Simulation summary

According to a Pourbaix diagram (r2SCAN, with tabulated energies of ions and oxides), Mg$_{6}$AuGa$_{2}$ (P$\bar{6}$2m, no. 189) (pH: 7) has a driving force to decompose in water at pH 7 and 1.23 V of 5.34 eV per atom, a share of its atoms other than O and H that dissolve or leave as gas at pH 7 and 1.23 V of 67 % and a volume of the solids with oxygen that it turns into at pH 7 and 1.23 V, over its own of 0.3.
At the HSE level, SnF2 (C2/c) shows a computed least direct gap of 4.22 eV.
At the r2SCAN+rVV10 level, defect stannite HgIn$_{2}$Te$_{4}$ shows a density of 6.38 g/cm³ and a cohesive energy of 2.67 eV/atom. In the lab, HgIn2Te4 (defect chalcopyrite, I-4) shows a density of 6.3 g/cm³ (structure assignment marked uncertain).
At the r²SCAN level, CaSc$_{2}$S$_{4}$ (Pnma, no. 62) (temperature: 300) shows a lattice thermal conductivity in its best direction at 300 K by the Boltzmann equation in r2SCAN of 7.38 W/(m K), a mean lattice thermal conductivity with one isotope of each element at 300 K by the Boltzmann equation in r2SCAN of 4.88 W/(m K), a share of the heat-carrying phonons' scattering that is by four-phonon collisions at 300 K by the Boltzmann equation in r2SCAN of 6 % and a free path beyond which half of the heat is carried at 300 K by the Boltzmann equation in r2SCAN of 20.8 nm.
According to r²SCAN, CsRaF$_{3}$ (R3c, no. 161) has a computed band gap of 5.88 eV.
At the r²SCAN level, the (102) surface of TaNiAs2 (Pnma) (no spin) shows a surface energy of 0.86 J/m2.
At the Boltzmann equation in PET-MAD, on a structure that the potential relaxed and DFT didn't level, Na$_{2}$Ca$_{3}$I$_{8}$ (R$\bar{3}$m, no. 166) (temperature: 300) shows a mean width of the phonons, as a share of their frequency, at 300 K by the Boltzmann equation in a learned potential of 8.5 %.
According to r2SCAN+rVV10, Sr$_{3}$P$_{4}$ (Fdd2, no. 43) has a computed Kane energy of the transition across the least direct gap of 0.41 eV.
According to DD-RSH-CAM with spin-orbit coupling, Zn$_{4}$PTe$_{2}$I (I$\bar{4}$, no. 82) has a computed band gap of 2.67 eV.
According to r²SCAN, Heusler MgNi$_{2}$Sb has a plasma energy in r2SCAN of 5.72 eV, a resistivity at 300 K of a square wire 8 nm wide in r2SCAN of 36.4 μΩ cm, a phonon-limited resistivity at 77 K by Ziman's formula in r2SCAN of 4.08 μΩ cm, a rise of the phonon-limited resistivity with temperature at 300 K in r2SCAN of 0.34 % per K, a Drude lifetime of the electrons at 300 K in r2SCAN of 7.7 fs and a ratio of the highest to the lowest resistivity by direction in r2SCAN of 1.
According to r2SCAN+rVV10, averaged at 300 K, CrTeI (I4$_{1}$md, no. 109) has a mean hole mass of 1.17 mₑ.
At the r²SCAN level, IrPdB (Fdd2) shows a share of sunlight that a flat surface absorbs of 42 %, a plasmonic quality −ε1/ε2 at 633 nm of 0.03, a reflectance at 633 nm of 52 % and a transmittance of daylight through a film 10 nm thick of 26 %.
At the r²SCAN level, SrMg$_{4}$Zn (Cmcm, no. 63) shows an energy of formation of -0.10 eV/atom.
According to r²SCAN, Ac$_{2}$Hf$_{3}$O$_{9}$ (Imm2, no. 44) has an energy of formation of -3.74 eV/atom.
According to GGA-PBEsol, InSnTe (P3m1, no. 156) has a volume of 29.2 Å³/atom.
At the r²SCAN level, KLu$_{2}$Zn$_{3}$Ge$_{3}$ (P$\bar{6}$m2, no. 187) shows a computed band gap of 0.00 eV.
According to r²SCAN, CuNbO$_{2}$F$_{2}$ (Cmcm, no. 63) has a net moment of 0.00 μB/atom.
At the HSE level, titanium pyroarsenate (TiAs$_{2}$O$_{7}$) (C2/c, no. 15) shows a computed band gap of 4.58 eV.
According to r²SCAN, ScPtP (P-6m2) has a net moment of 0.00 μB/atom.
At the r2SCAN+rVV10 level, K$_{2}$ZnSn (Cmcm, no. 63) shows a volume of 34.6 Å³/atom.
According to Boltzmann equation in PET-MAD, on a structure that the potential relaxed and DFT didn't, KZn2ON (P3m1) (temperature: 300) has a share of the lattice thermal conductivity that is tunnelling between modes at 300 K by the Boltzmann equation in a learned potential of 2 %, a share of the heat-carrying phonons' scattering that is by four-phonon collisions at 300 K by the Boltzmann equation in a learned potential of 8 % and a free path beyond which half of the heat is carried at 300 K by the Boltzmann equation in a learned potential of 14.4 nm.
At the HSE level, K$_{2}$AuAs (Cmcm, no. 63) shows a net moment of 0.00 μB/atom.
At the r2SCAN+rVV10 with independent particles and HSE06's gap, at 589 nm level, SbS$_{2}$ (C2/m, no. 12) (gap: HSE06, wavelength: 589, thickness: 500) shows a refractive index at 589 nm, if that lies below the direct gap of 3.35 and a birefringence at 589 nm, if that lies below the direct gap of 0.951.
According to r2SCAN+rVV10, NaTiO(PO$_{4}$) (Cc, no. 9) has an energy of formation of -2.85 eV/atom.
According to r²SCAN, MgCl2 (P-31m) has a density of 2.48 g/cm³, an energy above competing phases of 41 meV/atom and a cohesive energy of 3.56 eV/atom. Experimentally, MgCl2 (R-3m) has a cohesive energy of 3.54 eV per atom (heats of formation). Experimentally, MgCl2 (rhombohedral, R-3m) has a density of 2.32 g/cm³.
According to r²SCAN, Sc$_{2}$Cd$_{6}$SnC (R3m, no. 160) has a density of 7.10 g/cm³, an energy above competing phases of 83 meV/atom, a cohesive energy of 2.77 eV/atom and a states at Fermi level of 0.42 per eV per atom.
At the r²SCAN level, Sc2O3 (R-3c) shows a density of 3.92 g/cm³ and a cohesive energy of 7.14 eV/atom. Experiment gives Sc2O3 (Ia-3) a cohesive energy of 7.07 eV per atom (heats of formation). Experiment gives Sc2O3 (cubic, Ia-3) a density of 3.841 g/cm³ (theoretical density).
At the r²SCAN level, LiPmCu$_{2}$As$_{2}$ (P$\bar{3}$m1, no. 164) shows an energy of formation of -0.85 eV/atom.
At the PBEsol, Reuss's bound at 300 K level, Zr5Ti (P-62m) shows a Reuss bulk modulus at 300 K by PBEsol of 98.2 GPa.
According to r²SCAN, LiMgIn (Pnma, no. 62) has a net moment of 0.00 μB/atom.
At the r2SCAN+rVV10 level, AuSc$_{2}$GeTe$_{5}$ (P2/m, no. 10) shows a static permittivity of 42.6.
At the r2SCAN+rVV10 level, PtCuBe$_{2}$ (P4/mmm, no. 123) shows a net moment of 0.00 μB/atom.